When SnSi2O6 (#5) is calculated with mBJ, the electron effective mass is 0.80 mₑ. We ran EAM (force field) on Ti2W3 (C2/m) and found that its volume is 16.7 Å³/atom. We ran PET-OMAD-S (machine-learned potential) on ordered GaP0.4As0.4Sb0.2 (#119) and found that its E_form is -0.28 eV atom⁻¹. When Lu2ZnS4 (Fd-3m) is calculated with PBEsol, the E_form is -1.71 eV atom⁻¹. We ran SCAN on Pd2IrPtGe4 (palladium iridium platinum germanide) (#6) and found that its volume is 15.6 Å³/atom. When WVO4 (tungsten vanadium oxide) (#65) is calculated with PBEsol (remark: doubtful: it includes the strain energy of another functional's geometry), the E_form is -2.19 eV atom⁻¹. When HfPtS4 (hafnium platinum sulfide) (#10) (+1.6% uniaxial strain along [001]) is calculated with LDA, the computed min. direct gap is 0.795 eV. When Hf3ZrCN3 (Pm) is calculated with PBEsol, the average DOS within approximately ±0.2 eV of the Fermi level is 0.265 states/eV per atom. We ran PBE+D3(BJ) on Mg2PCl (R3m) and found that its Voigt–Reuss–Hill shear modulus is 11.74 GPa, its Hill-averaged Young's modulus is 31.65 GPa, its second-order elastic constant C11 is 76.97 GPa, its second-order elastic constant C12 is 45.84 GPa and its second-order elastic constant C13 is 19.16 GPa. We ran PBEsol on ordered ZnSe0.5Te0.5 (#156) (-1.5% biaxial strain in the (11-20) plane) and found that its perpendicular strain ε_⊥ along the (11-20) normal is 1.310 %. We ran PBE on intermetallic TaTiRe2 (#10) and found that its volume is 15.8 Å³/atom. When ordered Ge0.125Si0.875 (#8) (started as Cm) is calculated with r2SCAN0, the computed min. direct gap is 2.321 eV. We ran PBE on TiCoCuPt (P4mm) (remark: doubtful) and found that its average DOS within approximately ±0.2 eV of the Fermi level is 0.536 states/eV per atom and its average band velocity magnitude at E_F is 2.204 10⁵ m/s. When BaPbZr2O6 (I-42m) is calculated with PBEsol, the lowest optical phonon frequency at Γ (imaginary shown as negative) is -75.62 cm-1, the ε_∞ (isotropic average) is 5.837, the mean long-wavelength refractive index is 2.416 and the birefringence (n_e − n_o) is 0.033. We ran PBEsol on beta-quartz silicon(IV) oxide (-1% biaxial strain in the (10-10) plane) and found that its energy difference ΔE with respect to the unstrained lattice is 1.988 meV atom⁻¹ and its mean in-plane stress (negative in compression) is -2.073 GPa. We ran PBEsol on BaNiSe2 (barium nickel selenide) (#166) and found that its electron effective mass is 1.27 mₑ. We ran PBEsol on ordered In0.5Ga0.5P0.5Sb0.5 (#25) and found that its cell length a is 4.186 Å, its b lattice parameter is 4.250 Å, its c is 6.035 Å, its mass density is 5.216 g/cm³ and its nearest-neighbor distance averaged over all atoms is 2.519 Å. We ran PBE on Ga3PAs2 (#8) (-2.4% uniaxial strain along [001]) and found that its energy difference ΔE with respect to the unstrained lattice is 4.051 meV atom⁻¹ and its axial stress under uniaxial loading (tensile positive) is -2.278 GPa. When HfGeSi2O8 (#119) is calculated with PBE (remark: doubtful: it includes the strain energy of another functional's geometry), the E_form is -2.38 eV atom⁻¹. When intermetallic V12AlSn3 (#47) (+2.25% biaxial strain in the (100) plane) is calculated with r²SCAN, the volume is 15.0 Å³/atom. We ran PET-OMat-S (machine-learned potential) on GdLaPd4 (F-43m) (-1% biaxial strain in the (001) plane) and found that its volume is 19.7 Å³/atom. When NbMoN2 (P-6m2) is calculated with PET-OMAD-S (machine-learned potential), the bulk modulus B is 328 GPa. When cobalt monoselenide (#194) (at 3 GPa) is calculated with PET-OMat-S (machine-learned potential), the volume is 14.3 Å³/atom. In experiments on CoSe (P63/mmc) at ambient pressure, the volume is 15.12 Å³/atom (diffraction). We ran PBEsol on intermetallic Zr2Ta2WRe (#12) and found that its bulk modulus B is 205 GPa. We ran SCAN on Sn7Si (P3m1) (+0.75% biaxial strain in the (0001) plane) and found that its energy difference ΔE with respect to the unstrained lattice is 1.133 meV atom⁻¹ and its mean in-plane stress (negative in compression) is 0.713 GPa. We ran PBE on ordered Al0.5In0.5Co3N (#123) and found that its average DOS within approximately ±0.2 eV of the Fermi level is 0.686 states/eV per atom, its spin polarization near the Fermi level is -21.43 % and its maximum atom-resolved spin moment is 0.812 Bohr magnetons. We ran r²SCAN on Ca3Ru2O7 (I4/mmm) (remark: doubtful: it includes the strain energy of another functional's geometry) and found that its E_form is -2.20 eV atom⁻¹. When intermetallic CoFePt2Ni4 (#47) is calculated with LDA, the net magnetization is 0.94 Bohr magnetons per atom. When GeSi2N4 (Pm) (+2% biaxial strain in the (001) plane) is calculated with GFN1-xTB (tight binding), the volume is 12.1 Å³/atom. We ran optB88-vdW on Hg3S2Te (#156) and found that its E_form is -0.34 eV atom⁻¹. When SnCSi2O8 (C2) (at 4 GPa) is calculated with PBE (remark: doubtful), the harmonic average of the effective mass of holes over crystal directions is 3.190 mₑ. We ran PBE+D3(BJ) on MoAsI (Pnma) (+1% biaxial strain in the (001) plane) and found that its volume is 22.5 Å³/atom.